DFT results

1. orthorhombic C2NTi3 (Immm): PET-OMAD-S (machine-learned potential) volume 9.7 Å^3/atom
2. Cd2SSe (P3m1): DFT (PBEsol) volume 26.3 Å^3/atom
3. monoclinic ordered GaSc0.5Al1.5BN4 (Cm): DFT (PBE) volume 10.0 Å^3/atom
4. GaAlSbAs (I212121): DFT-LDA volume 25.4 Å^3/atom
5. LiZnP (F-43m): BLYP volume 16.7 Å^3/atom; vs observed: volume = 16.08 Å³/atom (diffraction)
6. Ir4PdPtNi2Si8 (Cm): SevenNet-l3i5 (machine-learned potential) volume 14.2 Å^3/atom
7. trigonal Mg6Se5Te (P31m): MACE-MPA-0 (machine-learned potential) volume 28.2 Å^3/atom
8. TaNb3Ru4 (Cmmm): PET-MAD-S 1.6 (machine-learned potential) volume 15.8 Å^3/atom
9. trigonal AgAl6Ni3 (P-3m1): MACE-MPA-0 (machine-learned potential) volume 14.8 Å^3/atom
10. α-CsPbI3 (Pm-3m): MACE-MPA-0 (machine-learned potential) volume 52.7 Å^3/atom; vs observed: CsPbI3 (Pnma): volume = 47.46 Å³/atom (295 K, diffraction)
11. tetragonal ordered MgSn0.5Si0.5N2 (I-4): PET-MAD-S 1.6 (machine-learned potential) volume 12.2 Å^3/atom
12. NaCl-type AgF: DFT (PBEsol) volume 14.6 Å^3/atom; vs observed: volume = 14.89 Å³/atom (diffraction)
13. hexagonal AsBr3Cl2Mg4 (P-62m): SCAN volume 26.2 Å^3/atom
14. trigonal C2Cs2Pd (P-3m1): DFT (PBE) volume 30.2 Å^3/atom; vs observed: volume = 29.02 Å³/atom (diffraction)
15. monoclinic ordered Ta1.5Nb0.5ZrSn (Pm): DFT (PBE) volume 20.2 Å^3/atom
16. tetragonal ordered Hf0.5Zr0.5NbO4 (I-42m): MACE-MPA-0 (machine-learned potential) volume 11.2 Å^3/atom
17. orthorhombic ordered In0.5Ga0.25Al0.25Sb (Pmm2): DFT (PBEsol) volume 31.7 Å^3/atom
18. rhombohedral Co3NiO6 (R3): DFT (PBE) volume 8.8 Å^3/atom
19. BiSb3Se3Te3 (Cm): r2SCAN+D3(BJ) volume 30.4 Å^3/atom
20. orthorhombic S4VW (Pmmn): rev-vdW-DF2 volume 17.5 Å^3/atom
21. Cd2ZnS3 (F222): PET-OMAD-S (machine-learned potential) volume 22.8 Å^3/atom
22. orthorhombic Sb2Te3 (Pnma): PBE+D3(BJ) volume 31.6 Å^3/atom; vs observed: Sb2Te3 (R-3m): volume = 31.24 Å³/atom (diffraction)
23. monoclinic Na2O6SbTa (P2_1/c): DFT (PBE) volume 12.0 Å^3/atom
24. monoclinic ordered Ga0.75Al0.25As (Cm): DFT-LDA volume 22.3 Å^3/atom